r2SCAN run on LiCoGe (space group P-3m1) finished: theoretical density = 6.40 g cm⁻³, decomposition energy ΔEd (compound minus competing phases) = 100 meV/atom, cohesive energy = 3.52 eV atom⁻¹, D(EF) = 0.52 per eV per atom
PBE run on Sr2TmNbO6 (space group P21/c) (remark: 4f moments left out) finished: net magnetic moment μ = 0.00 μB/atom
r2SCAN+rVV10 run on La4Th2Sn2C (space group I4/mmm) finished: V/N = 28.4 Å³/atom
r2SCAN run on Rb3AuC4 (space group I4/mmm) finished: V/N = 30.2 Å³/atom
r2SCAN run on Lu3Ni2CuAl3 (space group P-62m) finished: bulk modulus K = 106 GPa
PBEsol run on GeNb2O7 (space group C2/c) finished: V/N = 11.1 Å³/atom
r2SCAN run on CuAl (space group Pm-3m) finished: theoretical density = 5.82 g cm⁻³, cohesive energy = 3.91 eV atom⁻¹, D(EF) = 0.26 per eV per atom [measured: CuAl (body-centered orthorhombic): density = 5.13 g/cm³]
r2SCAN run on CsPt2Ga2 (space group I4/mmm) finished: net magnetic moment μ = 0.00 μB/atom
r2SCAN run on ZrMnFe4 (space group F-43m) finished: V/N = 13.8 Å³/atom
r2SCAN+rVV10 run on thiospinel CuTi2S4 finished: net magnetic moment μ = 0.10 μB/atom
r2SCAN run on LiClO4·H2O (space group P1) finished: net magnetic moment μ = 0.00 μB/atom
r2SCAN+rVV10 run on Ag2S4O13 (space group C2) finished: V/N = 15.6 Å³/atom
PBE run on Mn2CoNiSb2 (space group P-4m2) finished: largest atomic magnetic moment = 3.36 μB, saturation magnetization = 0.81 T, magnitude of the spin polarisation P at the Fermi energy = 96 %, magnetic energy difference ΔE = E_other − EFM (lowest-energy other order) = 98 meV per magnetic atom
LDA against the same mixture run on YB2C2 (space group P4/mbm), compare: mixture finished: LDA decomposition energy (compound minus competing-phase mixture) = -36 meV/atom
PBE run on ZrPd2Si2 (space group I4/mmm), no spin finished: theoretical density = 7.45 g cm⁻³, cohesive energy = 5.34 eV atom⁻¹, D(EF) = 0.51 per eV per atom
r2SCAN run on RuB2P6 (space group P1) finished: theoretical density = 4.11 g cm⁻³, decomposition energy ΔEd (compound minus competing phases) = 151 meV/atom, cohesive energy = 4.69 eV atom⁻¹
r2SCAN+D4 run on C2N2SF2 (space group P21/m) finished: ΔEf = -0.41 eV atom⁻¹
r2SCAN+rVV10 run on RbNiAuS2 (space group C2/m) finished: theoretical density = 5.77 g cm⁻³, decomposition energy ΔEd (compound minus competing phases) = 37 meV/atom, cohesive energy = 3.83 eV atom⁻¹
HSEsol run on AcCuMgS3 (space group Cmcm) finished: V/N = 20.7 Å³/atom
r2SCAN+U run on BeMo2O4 (space group Ima2) finished: ΔEf = -2.12 eV atom⁻¹
r2SCAN+D4 run on LaMoN3 (space group P4mm) finished: computed band gap = 0.00 eV
r2SCAN+rVV10 run on CsSrRu4As4 (space group P4/mmm) finished: theoretical density = 7.07 g cm⁻³, cohesive energy = 4.80 eV atom⁻¹, D(EF) = 0.378 per eV per atom
PBEsol+DMFT at 600 K run on Na2MnO2 (space group Immm), double counting: following, kelvin: 600 finished: relative DMFT spectral weight of the magnetic ions at the poorer gap edge (taken as 0 for no gap or a gap set by a wide band) = 0.0 %
r2SCAN+rVV10 run on Tl2ZnBr4 (space group P42/nnm) finished: V/N = 30.6 Å³/atom
r2SCAN run on GdOF (space group Pnma) finished: ΔEf = -4.07 eV atom⁻¹ [measured: GdOF (R-3m): formation enthalpy = -1201 kJ/mol (powder, 298 K, oxide melt drop solution calorimetry)]
r2SCAN+rVV10 run on NaLaS2 (space group R3m) finished: theoretical density = 3.69 g cm⁻³, decomposition energy ΔEd (compound minus competing phases) = 30 meV/atom, cohesive energy = 4.98 eV atom⁻¹
r2SCAN run on Na2MnSiO4 (space group Pc) finished: largest atomic magnetic moment = 3.97 μB, saturation magnetization = 0.00 T, magnetic energy difference ΔE = E_other − EFM (lowest-energy other order) = -2 meV per magnetic atom
HSEsol run on Au3InCl6 (space group R-3) finished: computed smallest valence-to-conduction band separation at the same k-point = 3.74 eV, theoretical density = 5.73 g cm⁻³, decomposition energy ΔEd (compound minus competing phases) = 63 meV/atom
PBE run on spinel HgIn2S4 finished: ΔEf = -0.47 eV atom⁻¹
r2SCAN+rVV10 run on V2(PO4)N (space group Fdd2) finished: decomposition energy ΔEd (compound minus competing phases) = 119 meV/atom
r2SCAN run on Ti2AuC (space group P63/mmc) finished: theoretical density = 9.14 g cm⁻³, cohesive energy = 5.83 eV atom⁻¹, D(EF) = 0.83 per eV per atom
r2SCAN run on MgTa2O4 (space group Pnnm) finished: theoretical density = 9.63 g cm⁻³, decomposition energy ΔEd (compound minus competing phases) = 43 meV/atom, cohesive energy = 6.86 eV atom⁻¹